Crystal & Symmetry & Case & Theory & Remark & Result & experiment \\
\hline
Na2HgO2 & I4/mmm & at 600 K & DFT-r2SCAN & - & lattice contribution to the thermal conductivity parallel to a 2.3 W/m·K; lattice contribution to the b-axis thermal conductivity 2.3 W/m·K; c-axis lattice thermal conductivity 3.7 W/m·K & - \\
GaCrO$_{3}$ & C2/c & at 600 K & r²SCAN+U & - & lattice contribution to the thermal conductivity parallel to a 9.8 W/m·K; lattice contribution to the b-axis thermal conductivity 12 W/m·K; c-axis lattice thermal conductivity 16 W/m·K & - \\
BiCrWO$_{6}$ & P4$_{2}$nm & at 600 K & r²SCAN+U & - & lattice contribution to the thermal conductivity parallel to a 2.5 W/m·K; lattice contribution to the b-axis thermal conductivity 2.5 W/m·K; c-axis lattice thermal conductivity 1.9 W/m·K & - \\
Tl$_{2}$PbZrS$_{4}$ & C2/c & at 300 K & r²SCAN+rVV10 & - & lattice thermal conductivity 0.93 W/m·K; κ$_{lat}$ without phonon-isotope scattering 0.93 W/m·K; lattice contribution to the thermal conductivity with 100 nm grains 0.75 W/m·K; phononic thermal diffusivity 0.60 mm²/s; isochoric volumetric heat capacity 1.55 MJ/(m³ K); heat-capacity-weighted relative anharmonic linewidth (% of phonon frequency) 5.3 & - \\
GaAl$_{2}$VO$_{6}$ & R3 & at 300 K & r²SCAN+U & - & lattice contribution to the thermal conductivity parallel to a 11 W/m·K; lattice contribution to the b-axis thermal conductivity 11 W/m·K; c-axis lattice thermal conductivity 13 W/m·K & - \\
RbYO$_{2}$ & R-3m & at 600 K & DFT-r2SCAN & - & lattice contribution to the thermal conductivity parallel to a 4.1 W/m·K; lattice contribution to the b-axis thermal conductivity 4.1 W/m·K; c-axis lattice thermal conductivity 2.2 W/m·K & - \\
LaY$_{2}$TaO$_{7}$ & Cmcm & at 300 K & DFT-r2SCAN & - & lattice contribution to the thermal conductivity parallel to a 3.7 W/m·K; lattice contribution to the b-axis thermal conductivity 3.5 W/m·K; c-axis lattice thermal conductivity 5.1 W/m·K & - \\
KSbO3 & R-3 & at 600 K & DFT-r2SCAN & - & lattice contribution to the thermal conductivity parallel to a 4.0 W/m·K; lattice contribution to the b-axis thermal conductivity 4.0 W/m·K; c-axis lattice thermal conductivity 1.4 W/m·K & - \\
WAl$_{4}$ & Cm & at 600 K & DFT-r2SCAN & metallic, and in good metals electrons carry most of the heat; the lattice part leaves out scattering by electrons, so may be too high & lattice thermal conductivity 2.4 W/m·K; κ$_{lat}$ without phonon-isotope scattering 2.4 W/m·K; lattice contribution to the thermal conductivity with 100 nm grains 2.0 W/m·K; phononic thermal diffusivity 0.96 mm²/s; isochoric volumetric heat capacity 2.53 MJ/(m³ K); heat-capacity-weighted relative anharmonic linewidth (% of phonon frequency) 3.3 & - \\
KLi$_{3}$B$_{4}$O$_{8}$ & R-3 & at 300 K & DFT-r2SCAN & - & lattice contribution to the thermal conductivity parallel to a 2.2 W/m·K; lattice contribution to the b-axis thermal conductivity 2.2 W/m·K; c-axis lattice thermal conductivity 2.1 W/m·K & - \\
AgCoO2 & P63/mmc & at 600 K & r²SCAN+U & - & lattice contribution to the thermal conductivity parallel to a 41 W/m·K; lattice contribution to the b-axis thermal conductivity 41 W/m·K; c-axis lattice thermal conductivity 20 W/m·K & - \\
GeTeSe & C2/m & at 600 K & r²SCAN+rVV10 & - & lattice thermal conductivity 1.1 W/m·K; κ$_{lat}$ without phonon-isotope scattering 1.1 W/m·K; lattice contribution to the thermal conductivity with 100 nm grains 1.0 W/m·K; phononic thermal diffusivity 0.75 mm²/s; isochoric volumetric heat capacity 1.41 MJ/(m³ K); heat-capacity-weighted relative anharmonic linewidth (% of phonon frequency) 6.5 & - \\
BaMn$_{2}$(P$_{2}$O$_{7}$)$_{2}$ & P-1 & at 300 K & r²SCAN+U & - & lattice thermal conductivity 3.0 W/m·K; κ$_{lat}$ without phonon-isotope scattering 3.0 W/m·K; lattice contribution to the thermal conductivity with 100 nm grains 2.4 W/m·K; phononic thermal diffusivity 1.5 mm²/s; isochoric volumetric heat capacity 2.00 MJ/(m³ K); heat-capacity-weighted relative anharmonic linewidth (% of phonon frequency) 1.6 & - \\
BiGaCr$_{2}$S$_{6}$ & P2$_{1}$/m & at 600 K & DFT-r2SCAN & - & lattice thermal conductivity 3.0 W/m·K; κ$_{lat}$ without phonon-isotope scattering 3.1 W/m·K; lattice contribution to the thermal conductivity with 100 nm grains 2.4 W/m·K; phononic thermal diffusivity 1.6 mm²/s; isochoric volumetric heat capacity 1.95 MJ/(m³ K); heat-capacity-weighted relative anharmonic linewidth (% of phonon frequency) 2.0 & - \\
MgNb$_{2}$S$_{4}$ & Pnnm & at 600 K & DFT-r2SCAN & - & lattice thermal conductivity 6.8 W/m·K; κ$_{lat}$ without phonon-isotope scattering 6.8 W/m·K; lattice contribution to the thermal conductivity with 100 nm grains 5.0 W/m·K; phononic thermal diffusivity 3.1 mm²/s; isochoric volumetric heat capacity 2.20 MJ/(m³ K); heat-capacity-weighted relative anharmonic linewidth (% of phonon frequency) 1.5 & - \\
Ag$_{2}$MgSnTe$_{4}$ & I-4 & at 300 K & r²SCAN+rVV10 & - & lattice contribution to the thermal conductivity parallel to a 1.1 W/m·K; lattice contribution to the b-axis thermal conductivity 1.1 W/m·K; c-axis lattice thermal conductivity 1.0 W/m·K & - \\
Ge$_{2}$SeS & Pmc2$_{1}$ & at 300 K & r²SCAN+rVV10 & - & lattice contribution to the thermal conductivity parallel to a 9.5 W/m·K; lattice contribution to the b-axis thermal conductivity 3.4 W/m·K; c-axis lattice thermal conductivity 1.6 W/m·K & - \\
MgAsS$_{3}$ & C2/m & at 600 K & r²SCAN+rVV10 & - & lattice contribution to the thermal conductivity parallel to a 4.5 W/m·K; lattice contribution to the b-axis thermal conductivity 4.2 W/m·K; c-axis lattice thermal conductivity 1.4 W/m·K & - \\
PdAlCr$_{4}$S$_{8}$ & I-4m2 & at 600 K & DFT-r2SCAN & - & lattice thermal conductivity 4.3 W/m·K; κ$_{lat}$ without phonon-isotope scattering 4.3 W/m·K; lattice contribution to the thermal conductivity with 100 nm grains 2.7 W/m·K; phononic thermal diffusivity 1.9 mm²/s; isochoric volumetric heat capacity 2.25 MJ/(m³ K); heat-capacity-weighted relative anharmonic linewidth (% of phonon frequency) 1.6 & - \\
In2TeO6 & Pnnm & at 600 K & DFT-r2SCAN & - & lattice thermal conductivity 5.6 W/m·K; κ$_{lat}$ without phonon-isotope scattering 5.6 W/m·K; lattice contribution to the thermal conductivity with 100 nm grains 3.9 W/m·K; phononic thermal diffusivity 2.0 mm²/s; isochoric volumetric heat capacity 2.85 MJ/(m³ K); heat-capacity-weighted relative anharmonic linewidth (% of phonon frequency) 3.2 & - \\
AgGe2AsSe6 & C2/c & at 300 K & r²SCAN+rVV10 & - & lattice thermal conductivity 0.45 W/m·K; κ$_{lat}$ without phonon-isotope scattering 0.46 W/m·K; lattice contribution to the thermal conductivity with 100 nm grains 0.42 W/m·K; phononic thermal diffusivity 0.29 mm²/s; isochoric volumetric heat capacity 1.57 MJ/(m³ K); heat-capacity-weighted relative anharmonic linewidth (% of phonon frequency) 5.9 & - \\
Li$_{4}$Ta$_{3}$NbO$_{12}$ & R3 & at 600 K & DFT-r2SCAN & - & lattice thermal conductivity 2.6 W/m·K; κ$_{lat}$ without phonon-isotope scattering 2.6 W/m·K; lattice contribution to the thermal conductivity with 100 nm grains 2.3 W/m·K; phononic thermal diffusivity 0.70 mm²/s; isochoric volumetric heat capacity 3.63 MJ/(m³ K); heat-capacity-weighted relative anharmonic linewidth (% of phonon frequency) 7.3 & - \\
LuBiO$_{3}$ & R3c & at 300 K & DFT-r2SCAN & - & lattice contribution to the thermal conductivity parallel to a 3.5 W/m·K; lattice contribution to the b-axis thermal conductivity 3.5 W/m·K; c-axis lattice thermal conductivity 3.5 W/m·K & - \\
Y$_{2}$VO$_{4}$(PO$_{4}$) & I-4m2 & at 600 K & DFT-r2SCAN & - & lattice contribution to the thermal conductivity parallel to a 4.0 W/m·K; lattice contribution to the b-axis thermal conductivity 4.0 W/m·K; c-axis lattice thermal conductivity 5.7 W/m·K & - \\
YCr(BO3)2 & R-3 & at 300 K & r²SCAN+U & - & lattice contribution to the thermal conductivity parallel to a 13 W/m·K; lattice contribution to the b-axis thermal conductivity 13 W/m·K; c-axis lattice thermal conductivity 11 W/m·K & - \\
bismuth nickel manganese oxide & C2/c & at 300 K & r²SCAN+U & - & lattice thermal conductivity 2.5 W/m·K; κ$_{lat}$ without phonon-isotope scattering 2.5 W/m·K; lattice contribution to the thermal conductivity with 100 nm grains 1.9 W/m·K; phononic thermal diffusivity 0.89 mm²/s; isochoric volumetric heat capacity 2.84 MJ/(m³ K); heat-capacity-weighted relative anharmonic linewidth (% of phonon frequency) 3.4 & - \\
CuInAl$_{4}$Se$_{8}$ & C2 & at 600 K & DFT-r2SCAN & - & lattice thermal conductivity 2.5 W/m·K; κ$_{lat}$ without phonon-isotope scattering 2.5 W/m·K; lattice contribution to the thermal conductivity with 100 nm grains 1.5 W/m·K; phononic thermal diffusivity 1.5 mm²/s; isochoric volumetric heat capacity 1.63 MJ/(m³ K); heat-capacity-weighted relative anharmonic linewidth (% of phonon frequency) 3.2 & - \\
ferroelectric barium aluminate & - & at 300 K & DFT-r2SCAN & - & lattice thermal conductivity 1.4 W/m·K; κ$_{lat}$ without phonon-isotope scattering 1.4 W/m·K; lattice contribution to the thermal conductivity with 100 nm grains 1.4 W/m·K; phononic thermal diffusivity 0.71 mm²/s; isochoric volumetric heat capacity 1.97 MJ/(m³ K); heat-capacity-weighted relative anharmonic linewidth (% of phonon frequency) 5.6 & - \\
Ba$_{2}$Zr$_{6}$BCl$_{17}$ & I4/m & at 300 K & r²SCAN+rVV10 & - & lattice thermal conductivity 0.69 W/m·K; κ$_{lat}$ without phonon-isotope scattering 0.71 W/m·K; lattice contribution to the thermal conductivity with 100 nm grains 0.57 W/m·K; phononic thermal diffusivity 0.45 mm²/s; isochoric volumetric heat capacity 1.53 MJ/(m³ K); heat-capacity-weighted relative anharmonic linewidth (% of phonon frequency) 2.3 & - \\
O3-lithium cobalt oxide & - & at 600 K & r²SCAN+U & - & lattice contribution to the thermal conductivity parallel to a 16 W/m·K; lattice contribution to the b-axis thermal conductivity 16 W/m·K; c-axis lattice thermal conductivity 3.7 W/m·K & - \\
NbCoSn & F-43m & at 300 K & DFT-r2SCAN & - & lattice thermal conductivity 23 W/m·K; κ$_{lat}$ without phonon-isotope scattering 23 W/m·K; lattice contribution to the thermal conductivity with 100 nm grains 14 W/m·K; phononic thermal diffusivity 10 mm²/s; isochoric volumetric heat capacity 2.20 MJ/(m³ K); heat-capacity-weighted relative anharmonic linewidth (% of phonon frequency) 0.57 & thermal conductivity = 10.8 W/(m K) (polycrystal, 95% dense, 295 K, less the electrons' part, laser flash) \\
Lu$_{2}$Co(SO$_{4}$)$_{2}$(TeO$_{3}$)$_{2}$ & P-1 & at 300 K & r²SCAN+U & - & lattice thermal conductivity 2.2 W/m·K; κ$_{lat}$ without phonon-isotope scattering 2.2 W/m·K; lattice contribution to the thermal conductivity with 100 nm grains 1.6 W/m·K; phononic thermal diffusivity 1.1 mm²/s; isochoric volumetric heat capacity 2.07 MJ/(m³ K); heat-capacity-weighted relative anharmonic linewidth (% of phonon frequency) 2.8 & - \\